Q: What does r2SCAN meta-GGA give for 8H-SiC (space group P63mc) (+3% uniaxial strain along [0001])?
A: The cell volume per atom is 10.6 Å³ per atom.
Experiment gives unstrained SiC (8-layer polytype, P63mc) a volume of 10.34 Å³/atom (diffraction).

Task: estimate the DFT (PBEsol) result for Ce3FeN (space group Pm-3m) (remark: not the ground state).
Answer: lowest zone-centre optic mode frequency (negative when imaginary) 31.66 cm-1